hybrid DFT (HSE06) gives MgZnS2 (space group Pna21) (+1% biaxial strain in the (001) plane, other dimensions held) a calculated band gap of 3.90 eV.
hybrid DFT (HSE06) gives Fe₃Pt₂Pd (space group #123) a calculated band gap of 0.00 eV.
evGW0@PBEsol gives Hg₂SeS (space group #1) a calculated band gap of 1.87 eV.
Experimentally, MgGeO3 (Pbca) has an optical gap of 5.68 eV (polycrystal, 295 K, diffuse reflectance). PBE0-1/3 gives post-perovskite MgGeO₃ (space group #63) a calculated band gap of 6.31 eV.
DFT (LDA) predicts that Ta₄NiCo (space group #97) (uniaxially strained by +1% along [001]) has a calculated band gap of 0.00 eV.
DFT (LDA) gives InAl4N3As2 (space group I-4m2) a calculated band gap of 0.00 eV.
hybrid DFT (HSE06) predicts that MgZn₂F₆ (space group #162) has a calculated band gap of 6.98 eV.
rSCAN predicts that chalcopyrite AuInTe₂ has a calculated band gap of 0.00 eV.
hybrid DFT (HSE06) gives ZrAuAl (space group #216) (under biaxial strain of +1% in the (001) plane) a calculated band gap of 0.79 eV.
Experiment gives NbS2 (P63/mmc) a band gap of 0 eV (a metal, no gap). MS-B86bl gives 2H-NbS2 (space group P63/mmc) a calculated band gap of 0.00 eV.
hybrid DFT (HSE06) gives D022 Pd₃In a calculated band gap of 0.00 eV.
mBEEF predicts that Ba₄SbTe₂Cl (space group #139) (in the Sr₄SbTe₂Cl lattice) has a calculated band gap of 0.70 eV.
N12-SX gives MgCdZnSe₃ (space group #186) a calculated band gap of 2.17 eV.
r2SCAN0 gives BeHg₂STe₂ (space group #156) a calculated band gap of 1.23 eV.
Experimentally, unstrained Cu2ZnSnSe4 (tetragonal (kesterite or stannite), I-4) has a band gap of 0.95 eV (300 K, spectroscopic ellipsometry). BEEF-vdW gives kesterite Cu₂ZnSnSe₄ (under biaxial strain of -2% in the (001) plane) a calculated band gap of 0.00 eV.
hybrid DFT (HSE06) gives Cd₃Zn₂Se₂Te₃ (space group #44) (under biaxial strain of +1% in the (010) plane) a calculated band gap of 1.42 eV.
hybrid DFT (HSE06) gives SrMgAg₂In₂ (space group #164) ([11̄00]–[0001] shear strain: +4.5%) a calculated band gap of 0.00 eV.
rVV10 predicts that Ga2SnGeSe2 (space group R3m) has a calculated band gap of 0.00 eV.
hybrid DFT (HSE06) predicts that SrZrO₃ (space group #148) has a calculated band gap of 6.38 eV.
DFT-PBEsol predicts that PdNiGe2Si2 (space group R-3m) (on the lattice of CoNiGe2Si2) has a calculated band gap of 0.00 eV.
DSH gives In₃GaP₃As (space group #8) (under biaxial strain of +1.2% in the (001) plane) a calculated band gap of 1.10 eV.
In the lab, Al2O3 (sapphire, R-3c) shows a band gap of 9.0 eV. DFT (r2SCAN) gives Al₂O₃ (space group #62) (remark: doubtful: the cells may differ in a second way, such as a distortion that only some of them made, so their differences needn't come from the stated change) a calculated band gap of 4.22 eV.
TM predicts that Ga₇NAs₆ (space group #119) has a calculated band gap of 0.35 eV.
DFT (LDA) predicts that BeLiVO₄ (space group #82) (under biaxial strain of +0.75% in the (100) plane) has a calculated band gap of 3.47 eV.
DFT-PBEsol predicts that Be2HgZnTe4 (space group P3m1) has a calculated band gap of 0.72 eV.
hybrid DFT (HSE06) predicts that TiZrWN3 (space group P-6) (on the lattice of TiNbWN3) has a calculated band gap of 0.00 eV.
DFT-PBEsol gives TiSnS₂Te₂ (space group #5) a calculated band gap of 0.73 eV.
hybrid DFT (HSE06) gives Ba2La2O2Se2S (space group C2/m) a calculated band gap of 2.76 eV.
hybrid DFT (HSE06) gives W₂TaVC₄ (space group #166) a calculated band gap of 0.00 eV.
AM05 predicts that Ru3RhSn8 (space group P422) (+2% biaxial strain in the (100) plane, other dimensions held) has a calculated band gap of 0.00 eV.
hybrid DFT (HSE06) gives Sr₂ZnO₂Br₂ (space group #12) a calculated band gap of 5.04 eV.
As measured, unstrained BeSe (F-43m) has a band gap of 4.2 eV. DD-RSH-CAM predicts that zinc-blende BeSe (space group #216) (under biaxial strain of -0.8% in the (110) plane) has a calculated band gap of 3.84 eV.